Simulation summary

A neutral Hf vacancy defect (next to 12 Al and 4 Hf) in Hf3WAl8 intermetallic (Cm) (36-atom host supercell, chemical potentials taken from the elemental phases) was studied in r2SCAN+SOC (remark: doubtful: it includes the strain energy of another functional's geometry), where its defect formation enthalpy ΔHf equals 3.22 eV.

Within HSE12s, the (100) facet of AuPb3 intermetallic (I-42m) (9.0 Å slab) is found to have a computed band gap Eg of 0.00 eV. As measured, bulk AuPb3 (I-42m) has a band gap of 0 eV (a metal, no gap).

Within HISS, the (10-10) facet of rubidium lithium chromium iodide Rb2LiCrI6 (P-3m1) (6.8 Å slab) is found to have an ionisation energy of 6.25 eV.

Within r²SCAN, a neutral Zn vacancy (site 2 of 2) in Mg2Zn2STe3 (Pm) (32-atom cell) (remark: doubtful: the moment doesn't fit the electron count, so bands are partly filled on this k-mesh) is found to have a net spin magnetic moment per cell of 1.25 μ_B and a largest on-site spin moment of 0.206 μ_B.

Within r2SCAN+rVV10, a substitutional Ga impurity at the Ge site (next to 5 Ge, 2 Ta and 3 W) in tantalum tungsten germanide Ta2WGe6 (C222) (substituted fraction x = 1/24) is found to have a substitution energy E_sub of -0.48 eV.

Within r2SCAN+rVV10, the (10-10) facet of PdNi5 intermetallic (P-3m1) (4.4 Å slab) is found to have a γ_surf of 2.47 J m-2.

A neutral Ga vacancy (next to 6 Ga and 8 Rh) in ScRh4Ga3 (Pmmm) (32-atom cell, from the pure elements) was studied in r2SCAN+SOC (remark: doubtful: it includes the strain energy of another functional's geometry), where its defect formation enthalpy ΔHf equals 1.62 eV.

the tantalum titanium vanadium carbide Ta3TiVC5 (I4mm) was studied in r²SCAN, where its length of lattice vector a equals 3.107 Å, its c-axis length equals 21.90 Å, its mass density equals 11.02 g/cc, its mean nearest-neighbour distance equals 2.156 Å and its smallest interatomic separation equals 2.120 Å.